Computed values

| Compound | Symmetry | System | Theory | Directionally averaged lattice thermal conductivity κL at 300 K [W m-1 K-1] | Tr(κL)/3 at 300 K with zero isotopic mass variance [W m-1 K-1] | experiment |
|---|---|---|---|---|---|---|
| mercury telluride | F-43m, No. 216 | -1% uniaxial strain along [110] | PET-MAD-S 1.6 (machine-learned potential) | 1.325 | 1.329 | unstrained HgTe (F-43m): thermal conductivity 2.5 W/(m K) (300 K) |